GGA-PBE run on 4H-zinc monosulfide, initial structure: P63mc, variant 1 (remark: without LO-TO splitting) finished: highest Γ-point phonon frequency = 325 cm^-1 [experiment: ZnS (F-43m): highest zone-centre phonon 278 cm⁻¹ (at 16 K, by Raman scattering)]
GGA-PBEsol run on Ag2In2SeS3 in C2 (remark: without LO-TO splitting) finished: highest Γ-point phonon frequency = 308 cm^-1
PET-OMat-S (machine-learned potential) run on Al6InSb7 in R3m (remark: without LO-TO splitting) finished: highest Γ-point phonon frequency = 315 cm^-1
GGA-PBEsol run on InGa3N4 in P63mc, +3.38% shear strain between [1-100] and [0001] (remark: without LO-TO splitting) finished: highest Γ-point phonon frequency = 661 cm^-1
PET-MAD-S 1.6 (machine-learned potential) run on Al3MgB8 in Pmmm, +2.4% biaxial strain parallel to (001) (remark: without LO-TO splitting) finished: highest Γ-point phonon frequency = 888 cm^-1
SevenNet-l3i5 (machine-learned potential) run on Sn2SrPbO6 in P-6m2 (remark: without LO-TO splitting) finished: highest Γ-point phonon frequency = 581 cm^-1
GFN1-xTB (tight binding) run on ordered Ga0.75Al0.25As in P3m1, -1.5% [0001] uniaxial strain (remark: without LO-TO splitting) finished: highest Γ-point phonon frequency = 339 cm^-1
GGA-PBE run on ordered Ga0.5Al0.5P in R3m (remark: without LO-TO splitting) finished: highest Γ-point phonon frequency = 426 cm^-1
PET-OMAD-S (machine-learned potential) run on Ge11Si in Cm (remark: without LO-TO splitting) finished: highest Γ-point phonon frequency = 375 cm^-1
PBE+D3(BJ) run on trigonal tellurium in P3_121, -1% [11-20] uniaxial strain (remark: without LO-TO splitting) finished: highest Γ-point phonon frequency = 127 cm^-1 [experiment: unstrained Te (crystalline tellurium, P3121): highest zone-centre phonon 142 cm⁻¹ (Raman scattering)]
PET-MAD-S 1.6 (machine-learned potential) run on half-Heusler HfNiSn in F-43m, -1.5% uniaxial strain along [111] (remark: without LO-TO splitting) finished: highest Γ-point phonon frequency = 239 cm^-1
MACE-MPA-0 (machine-learned potential) run on Co2RhIr in R-3m (remark: without LO-TO splitting) finished: highest Γ-point phonon frequency = 232 cm^-1
PBE+D3(BJ) run on 1T-stannic sulfide, -0.8% biaxial strain parallel to (0001) (remark: without LO-TO splitting) finished: highest Γ-point phonon frequency = 341 cm^-1 [experiment: unstrained SnS2 (P-3m1): highest zone-centre phonon 339 cm⁻¹ (single crystal, room-temperature far-infrared reflectivity)]
EAM (force field) run on W3Re in Immm, +4.5% uniaxial strain along [001], other dimensions held (remark: without LO-TO splitting) finished: highest Γ-point phonon frequency = 190 cm^-1
GGA-PBE run on palladium ditelluride in Pa-3, at 3 gigapascals (remark: without LO-TO splitting) finished: highest Γ-point phonon frequency = 181 cm^-1
revPBE+D3 run on CaSr2O3 in P-3m1, -1.2% biaxial strain parallel to (0001) (remark: without LO-TO splitting) finished: highest Γ-point phonon frequency = 482 cm^-1
PET-OMAD-S (machine-learned potential) run on ordered GaSe0.5S0.5, 2D slab, +3% in-plane biaxial strain (remark: without LO-TO splitting) finished: highest Γ-point phonon frequency = 317 cm^-1
Stillinger-Weber (force field) run on HgCd2S2Se in P3m1 (remark: without LO-TO splitting) finished: highest Γ-point phonon frequency = 369 cm^-1
MACE-MPA-0 (machine-learned potential) run on TaGaC2 in R3m (remark: without LO-TO splitting) finished: highest Γ-point phonon frequency = 574 cm^-1
GGA-PBE run on Zr2SrCaO6 in P4/mmm (remark: without LO-TO splitting) finished: highest Γ-point phonon frequency = 776 cm^-1
r²SCAN run on KLiTe2 in P63/mmc, at 1.5 GPa (remark: without LO-TO splitting) finished: highest Γ-point phonon frequency = 209 cm^-1
GGA-PBEsol run on InGaN2 in P-4m2, +5.4% shear strain between [110] and [001] (remark: without LO-TO splitting) finished: highest Γ-point phonon frequency = 613 cm^-1
PBE+D3(BJ) run on SnTiS4 in P-3m1, -0.8% biaxial strain parallel to (0001) (remark: without LO-TO splitting) finished: highest Γ-point phonon frequency = 378 cm^-1
Vashishta (force field) run on indium monophosphide, -1.5% [110] uniaxial strain, lateral dimensions fixed (remark: without LO-TO splitting) finished: highest Γ-point phonon frequency = 333 cm^-1 [experiment: unstrained InP (zinc blende, F-43m): highest zone-centre phonon 305 cm⁻¹ (single crystal, 300 K, Raman scattering)]
GGA-PBE run on ordered Zn0.5Hg0.5Se in P-4m2 (remark: without LO-TO splitting) finished: highest Γ-point phonon frequency = 188 cm^-1
GGA-PBE run on HfSiC2 in R3m (remark: without LO-TO splitting) finished: highest Γ-point phonon frequency = 765 cm^-1
LDA run on AlNaGe in F-43m (remark: without LO-TO splitting) finished: highest Γ-point phonon frequency = 274 cm^-1
PET-MAD-S 1.6 (machine-learned potential) run on ordered Hg0.5Zn0.5S in P3m1, +1.6% [0001] uniaxial strain (remark: without LO-TO splitting) finished: highest Γ-point phonon frequency = 317 cm^-1
PET-OMAD-S (machine-learned potential) run on GaSc2YN4 in I4/mmm (remark: without LO-TO splitting) finished: highest Γ-point phonon frequency = 522 cm^-1
GGA-PBE run on rock-salt indium monoarsenide (remark: without LO-TO splitting) finished: highest Γ-point phonon frequency = 109 cm^-1 [experiment: InAs (zinc blende, F-43m): highest zone-centre phonon 218.7 cm⁻¹ (300 K, micro-Raman backscattering)]
GGA-PBE run on tetragonal zirconium(IV) oxide, shear strain of +4.5% between the [001] and [100] directions (remark: without LO-TO splitting) finished: highest Γ-point phonon frequency = 627 cm^-1 [experiment: unstrained ZrO2 (tetragonal, P42/nmc): highest zone-centre phonon 648 cm⁻¹ (powder, Raman spectroscopy)]
SevenNet-l3i5 (machine-learned potential) run on ZnPbSe2 in R-3m, -2.4% biaxial strain parallel to (0001) (remark: without LO-TO splitting) finished: highest Γ-point phonon frequency = 150 cm^-1